With EAM (force field), we obtain for Au1 W3 (space group Pm-3n, #223) (+1.6% uniaxial strain parallel to [111]) a mean atomic volume of 17.1 Å³/atom.
With PET-OMAD-S (machine-learned potential), we obtain for tetragonal calcium titanium oxide perovskite (+1.6% uniaxial strain parallel to [100]) a mean atomic volume of 11.1 Å³/atom. In the lab, unstrained CaTiO3 (I4/mcm) shows a volume of 11.76 Å³/atom (298 K, diffraction).
Calculations on Mo4 Si3 W1 (space group I4/mcm, #140) with PBEsol yield a mean atomic volume of 14.1 Å³/atom.
Calculations on Sb5 Se4 (space group I4/m, #87) with r2SCAN yield a mean atomic volume of 30.2 Å³/atom.
Calculations on F1 Po1 Rb3 (space group Pm-3m, #221) with PET-MAD-S 1.6 (machine-learned potential) yield a mean atomic volume of 34.7 Å³/atom.
With PET-MAD-S 1.6+D3(BJ) (machine-learned potential), we obtain for Ag1 Br6 Cs2 Cu1 (space group I4/mmm, #139) (+1% biaxial strain parallel to (001)) a mean atomic volume of 31.2 Å³/atom.
With r2SCAN, we obtain for Mo6 Ti7 (space group R-3m, #166) (+1.5% biaxial strain parallel to (0001)) a mean atomic volume of 17.0 Å³/atom.
Calculations on InAlPAs (space group P3m1) with SevenNet-l3i5 (machine-learned potential) yield a mean atomic volume of 25.1 Å³/atom.
Calculations on La1 Nb1 O6 Pb2 (space group C2/m, #12) with r2SCAN yield a mean atomic volume of 15.6 Å³/atom.
Calculations on Co1 Nb5 W4 (space group P4/mmm, #123) with r2SCAN+rVV10 (remark: not the ground state; doubtful) yield a mean atomic volume of 16.2 Å³/atom.
With r2SCAN, we obtain for ordered Mg0.5Hg0.5GeAs2 (space group I-4, #82) a mean atomic volume of 25.0 Å³/atom.
With r2SCAN, we obtain for Co2 Ge2 Ni1 (space group P4/mbm, #127) a mean atomic volume of 11.9 Å³/atom.
Calculations on C6H4BrNO (space group P21, #4) (P = 4 GPa) with r2SCAN+D4 yield a mean atomic volume of 9.7 Å³/atom. In experiments on C6H4BrNO (P21) at ambient pressure, the volume is 11.84 Å³/atom (100 K, diffraction).
Calculations on Ba1 I1 O6 Rh1 (space group P312, #149) (P = 15 GPa) with r2SCAN (remark: doubtful: two programs disagree under PBEsol) yield a mean atomic volume of 13.6 Å³/atom.
Calculations on Al1 Pd6 Ta1 (space group P4/mmm, #123) (+1% uniaxial strain parallel to [001]) with r2SCAN yield a mean atomic volume of 14.9 Å³/atom.
With PBEsol, we obtain for MoPt (space group Pmma) (+0.5% uniaxial strain along [100]) a mean atomic volume of 14.9 Å³/atom.
Calculations on ordered ZnSe0.25Te0.5S0.25 (space group Cm, #8) (+1.6% uniaxial strain parallel to [001]) with r2SCAN yield a mean atomic volume of 24.9 Å³/atom.
Calculations on Ag1 Au1 Co1 Pt1 Sn4 (space group Cm, #8) with r2SCAN yield a mean atomic volume of 20.5 Å³/atom.
With MACE-MPA-0 (machine-learned potential), we obtain for TbTe (space group Fm-3m) a mean atomic volume of 29.5 Å³/atom. Measurements on it find a volume of 28.51 Å³/atom (diffraction).
Calculations on cubic potassium hexachlorotellurate with vdW-DF2 yield a mean atomic volume of 30.8 Å³/atom. When it is measured, the volume is 28.96 Å³/atom (diffraction).
Calculations on copper(III) fluoride (CuF3) (space group C2/m, #12) with MACE-MPA-0+D3(BJ) (machine-learned potential) yield a mean atomic volume of 12.9 Å³/atom.
With r2SCAN, we obtain for Co2 In2 La1 Y3 (space group Cm, #8) (+1% biaxial strain parallel to (001)) a mean atomic volume of 25.0 Å³/atom.
With r2SCAN, we obtain for Cu7 Pb1 (space group Fm-3m, #225) a mean atomic volume of 13.3 Å³/atom.
Calculations on ordered Na0.8Li0.2I (space group R-3m, #166) (+1% biaxial strain parallel to (11-20)) with r2SCAN yield a mean atomic volume of 32.6 Å³/atom.
Calculations on beta-zirconium monosilicide (space group Cmcm, #63) (+0.75% uniaxial strain parallel to [100]) with HISS yield a mean atomic volume of 17.4 Å³/atom. In the lab, unstrained ZrSi (Cmcm) shows a volume of 17.49 Å³/atom (diffraction).
With r2SCAN+rVV10, we obtain for Ge2 Ni3 Ru3 Si2 (space group Cm, #8) (+1% biaxial strain parallel to (010)) a mean atomic volume of 13.7 Å³/atom.
With rev-vdW-DF2, we obtain for niobium ditelluride (NbTe2) (space group P63/mmc, #194) (+1% biaxial strain parallel to (0001)) a mean atomic volume of 26.5 Å³/atom. Measurements on unstrained NbTe2 (C2/m) find a volume of 26.20 Å³/atom (diffraction).
With SevenNet-l3i5 (machine-learned potential), we obtain for Cs1 Hf1 Sb1 (space group P4/nmm, #129) a mean atomic volume of 42.8 Å³/atom.
With r2SCAN, we obtain for HgCd3Se2Te2 (space group R3m) (-3% biaxial strain in the (10-10) plane) a mean atomic volume of 31.2 Å³/atom.
With GFN1-xTB (tight binding), we obtain for indium(III) nitride (InN) (space group P42/mnm, #136) (-1% biaxial strain parallel to (001)) a mean atomic volume of 18.2 Å³/atom. Measurements on unstrained InN (P63mc) find a volume of 15.39 Å³/atom (diffraction).
With PBEsol, we obtain for Ca1 In2 Te4 (space group I422, #97) a mean atomic volume of 32.4 Å³/atom.
With r2SCAN+D3(BJ)-ATM, we obtain for Sr4 Te3 (space group R-3m, #166) (-2.4% uniaxial strain parallel to [1-100]) a mean atomic volume of 40.3 Å³/atom.